Computed values

| formula | space group | case | functional | remark | result | measured |
|---|---|---|---|---|---|---|
| monoclinic intermetallic Ti6Zn4AlCd | #12 | - | GGA-PBEsol | - | enthalpy of mixing ΔH_mix from the Cmmm end members Ti3Zn2Cd and Ti3Zn2Al -0.235 meV/atom; isotropic Poisson ratio (VRH) 0.332; polycrystalline longitudinal sound velocity 5.367 km s⁻¹; isotropic aggregate VS 2.693 km s⁻¹; elastic Debye temperature θD 360.8 K | - |
| beta-gallium monosulfide | - | uniaxial strain ∥ [11-20]: +2% | rVV10 | - | volume per atom 22.5 Å³/atom | unstrained GaS (P63/mmc): volume = 21.57 Å³/atom (diffraction) |
| monoclinic Cu2InGaSe2Te2 | #5 | - | r2SCAN+rVV10 | - | ΔHf -0.41 eV/atom | - |
| Rb2PdOSe | Imm2 | - | r2SCAN+D3(BJ)-ATM | - | reciprocal of the direction-averaged inverse hole effective mass 1.438 m0 | - |
| rhombohedral RbBrF2 | #166 | (0001)-plane biaxial strain: -0.75% | GGA-PBEsol | - | static dielectric constant 5.4 | - |
| trigonal cadmium cobalt oxide (CdCo2O3) | #156 | - | MACE-MPA-0 (machine-learned potential) | not the ground state; without LO-TO splitting | ω_max(Γ) 536 cm^-1 | - |
| orthorhombic intermetallic ZnSn5 | #65 | - | HSE | - | ΔHf 0.18 eV/atom | - |
| rhombohedral PtNiGe2Si2 | #166 | uniaxial strain ∥ [0001]: +2.4% | HISS | - | volume per atom 15.4 Å³/atom | - |